Computed values

compound, space group, measured, functional, volume [Å3/atom]
quartz-type BPO4, -, volume = 9.48 Å³/atom (diffraction), r2SCAN+rVV10, 9.4
cubic LaPt4Ag, No. 216, -, r2SCAN, 18.6
tetragonal LiHgTaS4, No. 82, -, r2SCAN+rVV10, 23.7
orthorhombic Gd3Si2B2, No. 71, -, r2SCAN, 17.9
Hg3S2O7, C2, -, rev-vdW-DF2, 17.3
orthorhombic In2Al3As5, No. 44, -, r2SCANh, 24.8
Be3Al2Th3O12, Ia-3d, -, r2SCAN, 10.8
cubic Na4Ga3Ge3O12Cl, No. 218, -, r2SCAN, 16.5
tetragonal NaLaO2, No. 141, -, r2SCAN+rVV10, 16.2
rhombohedral YSiS3, No. 148, -, r2SCAN, 24.8
rhombohedral Nd7Mo7O30, No. 148, -, r2SCAN+U, 12.7
monoclinic Cu2Ta4O11, No. 15, -, r2SCAN, 12.3
rhombohedral AgScTe2, No. 160, -, HSE06, 29.3
hexagonal BaGe3, No. 194, -, r2SCAN, 26.1
Re4Al3, R-3, -, r2SCAN, 14.1
Mg2RhSb, F-43m, -, r2SCAN, 17.9